Computed values

When Ca7Zr4ReO16 in P1, triclinic is calculated with DFT-HSE06, the computed band gap is 2.0 eV.

When CaLaGa3O7 in Cmm2, orthorhombic is calculated with DFT-HSE06, the computed band gap is 5.0 eV.

When Sc30C40Cl in C2, monoclinic (NM calculation) is calculated with DFT-r2SCAN, the computed band gap is 0.0 eV.

We ran DFT-r2SCAN on Mg2RhIn5 in P4/mmm, tetragonal and found that its computed band gap is 0.0 eV.

When Lu6In5TiO18 in Cm, monoclinic is calculated with r²SCANh, the computed band gap is 0.0 eV.

We ran DFT-r2SCAN on RhGe15Te8Se8 in P1, triclinic and found that its computed band gap is 0.3 eV.

We ran r²SCAN0 on Sr8CeZr7O24 in P-1 and found that its computed band gap is 5.8 eV.

When RbYS2 in R-3m, rhombohedral is calculated with DD-r²SCANH with spin-orbit coupling, the computed band gap is 4.1 eV. Experiment gives RbYS2 (R-3m) a band gap of 4.04 eV (doped, band edge in photoluminescence excitation).